Formula; Space group; System; expt.; Functional; Computed energy band gap [eV]
Bi2Zr3LuLa4Sb2; C2; -; -; DFT-HSE06; 0.00
B8N2AsP3Sb2; C2; -; -; DFT-HSE06; 1.99
Ga4Au3NiCa2; P-4m2; -; -; HISS; 0.00
XeF3; P21/c; -; -; rVV10; 2.64
SnGe4Te5; Cm; +2% uniaxial strain along [100]; -; PBE0@PBE; 1.08
PbU; Pm-3m; -; -; DFT-HSE06; 0.00
Zr4Ti4CN; C2/m; -; -; DFT-HSE06; 0.00
Ga4Nb3Ti; Pmm2; (001) in-plane biaxial strain of +1%; -; DFT-HSE06; 0.00
TaNb5; P-62m; using the Hf5Ta cell parameters; -; HSE12s+SOC; 0.00
Ca3SiO; Imma; (010) in-plane biaxial strain of -4.5%; unstrained Ca3SiO (Imma): band gap 0.87 eV (powder, diffuse reflectance); DFT-PBEsol; 0.00
RuMg2H6; Fm-3m; -; -; B1WC; 4.38
SrAg2Pb2; P4/nmm; -; -; HSEsol; 0.00